Formula	Space group	System	Functional	Remark	Result	lab value
cubic perovskite PbTiO3	-	-	GW (G0W0@PBE)	-	computed energy gap 3.04 eV	-
SnSi7	Pm, #6	biaxial ε_∥ = +0.5%, (001) plane	DFT-PBEsol	-	mean atomic volume 21.7 Å³/atom	-
Zr2TaNbSi4	P2/m	+1% biaxial strain in the (100) plane	PET-OMAD-S (machine-learned potential)	-	mean atomic volume 17.8 Å³/atom	-
NbW6MoPt4	Pm	+2% biaxial strain in the (010) plane, other dimensions held	DFT-PBEsol	-	average nearest-neighbour interatomic distance 2.714 Å; distance from platinum to the closest atom in its first coordination shell 2.675 Å; longest Pt–neighbour distance in the first coordination sphere 3.107 Å	-
alpha-HGaO2	-	under uniaxial strain of -0.75% in the [010] direction	HSE06@PBE	-	computed minimum direct band gap 5.401 eV	HGaO2 (Pnma): band gap = 4.9 eV (nanostructure, UV-vis absorption)
cubic perovskite BaZrO3	-	under uniaxial strain of +1.6% in the [111] direction	DFT-PBEsol	-	ε_∞ (isotropic average) 4.920	unstrained BaZrO3 (Pm-3m): electronic permittivity = 4
Cs2HgSe	Fm-3m	-	PET-OMAD-S+D3(BJ) (machine-learned potential)	-	mean atomic volume 34.7 Å³/atom	-
Ge9Si2C5	Pm, #6	P = 4 GPa	DFT-PBEsol	-	relative volume change -5.655 %	-
Cd3HgZn2S6	Cm	-	DFT-r2SCAN	-	formation energy per atom -0.73 eV atom⁻¹	-
WTiO4	Pmn21, #31	biaxial ε_∥ = +2%, (001) plane	MS2	-	density of states N(E) averaged over approximately E_F ± 0.4 eV 0.409 states/eV per atom	-
ZrHfGe2Si2	C2, #5	-	DFT-r2SCAN	-	density of states N(E) averaged over approximately E_F ± 0.2 eV 0.288 states/eV per atom	-
NbWSe4	P-6m2, #187	biaxial ε_∥ = +3.6%, (0001) plane	DFT-r2SCAN	-	density of states N(E) averaged over approximately E_F ± 0.2 eV 0.478 states/eV per atom	-
RuNiAgAl	F-43m	-	DFT-r2SCAN	-	density of states N(E) averaged over approximately E_F ± 0.2 eV 0.984 states/eV per atom; average Fermi velocity 2.960 10⁵ m/s	-
Fe2CoNi	Pmmm, #47	+2% biaxial strain in (001), no Poisson relaxation	PET-OMat-S (machine-learned potential)	-	ΔE vs. the undeformed cell 3.161 meV per atom; ⟨σ_∥⟩ (tension positive) -0.770 GPa	-
WMoTe4	P-6m2, #187	-	r2SCAN+rVV10	-	c33 44.25 GPa; c44 18.95 GPa; Poisson's ratio from the Hill-averaged bulk and shear moduli 0.193	-
Ta4CrC5	R-3m, #166	-	DFT-PBEsol	-	mean atomic volume 10.5 Å³/atom	-
MgS	P63mc	-	DFT-PBEsol	-	mean atomic volume 22.5 Å³/atom	MgS (Fm-3m): volume = 17.61 Å³/atom (diffraction)
colquiriite-type LiCaCrF6	-	ferromagnetic	DFT-r2SCAN	doubtful: it includes the strain energy of another functional's geometry	formation energy per atom -3.52 eV atom⁻¹	-
Cr2S3O10	P21/m	-	PBE+U	-	mean atomic volume 14.6 Å³/atom	-
MgPbZn2Te4	P-4m2	-	DFT-HSE06	-	computed minimum direct band gap 1.990 eV	-
ZrTiNi2Si4	Pm, #6	-	DFT-PBEsol	-	density of states N(E) averaged over approximately E_F ± 0.2 eV 0.326 states/eV per atom	-
WVO4	Cmmm, #65	alternating spin-up and spin-down (001) planes	DFT-PBEsol	-	density of states N(E) averaged over approximately E_F ± 0.4 eV 0.562 states/eV per atom; largest local spin magnetic moment μ_spin 1.321 μB	-
AgPt7	Fm-3m, #225	-	GFN1-xTB (tight binding)	-	c11 193.7 GPa; c12 182.8 GPa; c44 -4.01 GPa	-
inverse spinel MgGa2O4	Imma, #74	-	HSE06@PBE	-	computed minimum direct band gap 4.091 eV	-